DFT results

Task: estimate the DFT-r2SCAN result for a (0001)-oriented surface of Ni3Sn (P6_3/mmc) (6.3 Å film) (remark: doubtful).
Answer: mean density of states in a window of roughly ±0.2 eV centred on EF 0.991 states/eV per atom

Q: What does PET-MAD-S 1.6 (machine-learned potential) give for the (010) surface of Mg3Cu5 (Amm2) (6.0 Å film)?
A: The surface energy per unit area is 1.4 J/m².

Q: What does DFT (LDA) give for a substitutional In impurity at the Ta site in TaWS3Se (P3m1) (1 in 4)?
A: The mean density of states in a window of roughly ±0.4 eV centred on EF is 0.252 states/eV per atom.

Task: estimate the DFT (LDA) result for neutral interstitial In in In3GaS6 (R3) (30-atom cell, from the pure elements) (remark: doubtful: it includes the strain energy of another functional's geometry).
Answer: formation energy 0.9 eV

Task: estimate the DFT-PBEsol result for In6GaB2Al3Sb12 (P1).
Answer: E_form 0.1 eV per atom

Task: estimate the HSE03 result for a neutral Sb-on-Bi antisite in a sheet of BiSbTe3 (35-atom cell).
Answer: ionization potential (IP) 5.5 eV

Task: estimate the PET-MAD-S 1.6 (machine-learned potential) result for a substitutional B impurity at the C site (site 1 of 2) in HfZr4C2N3 (Cm) (1 in 6).
Answer: ΔE_sub 1.3 eV

Task: estimate the PBE+D3(BJ) result for a two-dimensional crystal of BiVC2 (P3m1) (1 layer) (remark: doubtful).
Answer: work function Φ 4.3 eV

Q: What does DFT-PBE give for the (11-20) surface of layered LiCoO2 (R-3m) (5.7 Å film)?
A: The calculated band gap is 0.0 eV.

Q: What does PET-OMat-S (machine-learned potential) give for In3GaAlSb5 (R3m)?
A: The cell volume per atom is 34 Å^3/atom.

Q: What does PBE+D3(BJ) give for Bi2Sb2Se3Te3 (Pm)?
A: The calculated band gap is 0.2 eV.

Task: estimate the DFT-PBE result for a neutral C-on-Si antisite (site 1 of 2) in NbSi2C3 (P3m1) (24-atom cell).
Answer: mean density of states in a window of roughly ±0.4 eV centred on EF 0.280 states/eV per atom

Task: estimate the DFT-PBE result for a neutral Te vacancy (next to 2 Bi and 1 Sb) in a sheet of BiSbSeTe2 (20-atom cell, from the pure elements).
Answer: formation energy 1.3 eV

Task: estimate the DFT-PBEsol result for a substitutional Au impurity at the Ag site in LaAgZnAs2 (P3m1) (1 in 6).
Answer: unit cell dimension a 4.291 Å, cell parameter along the c axis 6.892 Å, average of the 4 shortest interatomic distances from the doping site 2.613 Å and relative change in mean atomic volume -0.078 %

Q: What does DFT-r2SCAN give for the (11-20) surface of MnNiSeTe (P3m1) (5.8 Å film) (remark: doubtful)?
A: The work function Φ is 5.2 eV.

Task: estimate the DFT-PBE result for Ti2CoAl3 (P4mm) (remark: doubtful: it includes the strain energy of another functional's geometry).
Answer: E_form -0.3 eV per atom

As measured, the (110) surface of AlSb (F-43m) has an electron affinity of 3.6 eV ((110) face, photoelectric threshold minus the band gap).
Q: What does PBEsol+D3 give for a (110)-oriented surface of AlSb (13.2 Å film)?
A: The EA is 4.2 eV.

Measurements on GaAl2N3 (alloy, P63mc) find a band gap of 4.87 eV (film, optical transmittance and reflectance).
Task: estimate the DFT-r2SCAN result for GaAl2N3 (P2).
Answer: calculated max. energy gap near EF 3.828 eV and calculated ε(lowest unoccupied) − ε(highest occupied) 3.828 eV

Task: estimate the DFT (LDA) result for a (11-20)-oriented surface of nickeline (NiAs) (7.3 Å film).
Answer: work function Φ 5.1 eV

Task: estimate the HSE06@PBE result for MgCdZn2O4 (Amm2).
Answer: calculated max. energy gap near EF 2.275 eV and calculated ε(lowest unoccupied) − ε(highest occupied) 2.275 eV

Q: What does DFT-PBEsol give for a neutral Cu interstitial in Sn5Si7 (P1) (24-atom cell, Sn-rich) (remark: doubtful)?
A: The formation energy is 0.8 eV.

When SiO2 (phase not stated) is measured, the electron affinity is 0.9 eV.
Task: estimate the r2SCAN+rVV10 result for a (001)-oriented surface of stishovite (SiO2) (12.1 Å film).
Answer: EA 3.7 eV

Task: estimate the PBE+D3(BJ) result for a two-dimensional crystal of Pt2SSeTe2 (P3m1) (1 layer).
Answer: avg. NN distance rNN 2.574 Å, thickness d from the bottommost to the topmost atom 7.830 Å and unit cell dimension a 3.861 Å

Q: What does HSE06@PBE give for the (110) surface of In2Si2O7 (C2/m) (10.5 Å film)?
A: The ionization potential (IP) is 8.7 eV.

Q: What does PW91 give for a neutral Hg interstitial in CdHg2Zn2Te5 (Imm2) (30-atom cell, from the pure elements) (remark: doubtful: it includes the strain energy of another functional's geometry)?
A: The formation energy is 2.0 eV.

Task: estimate the PET-MAD-S 1.6+D3(BJ) (machine-learned potential) result for a (11-20)-oriented surface of Sr2OS (R-3m) (4.0 Å film).
Answer: surface energy per unit area 0.8 J/m²

As measured, MgZn3O4 (alloy, P63mc) has a band gap of 3.83 eV (film, optical absorption).
Task: estimate the HSEsol result for a (11-20)-oriented surface of MgZn3O4 (R3m) (4.8 Å film).
Answer: calculated band gap 3.4 eV

Task: estimate the MACE-MPA-0 (machine-learned potential) result for BaSrHfTiO6 (F-43m).
Answer: E_form -3.4 eV per atom

Task: estimate the DFT (LDA) result for In2Ga2As3Sb (Pm).
Answer: cell volume per atom 26 Å^3/atom

Q: What does DFT-PBEsol give for a neutral Ni vacancy in rock-salt NiO (32-atom cell, O-rich) (remark: doubtful)?
A: The formation energy is -2.9 eV.

Q: What does DFT-PBE give for a (11-20)-oriented surface of GeSiCSn (R3m) (3.8 Å film)?
A: The surface energy per unit area is 0.8 J/m².

Task: estimate the PBEsol+D3 result for a sheet of CdCl2 (R-3m) (3 layers).
Answer: cleaving energy 0.3 J/m²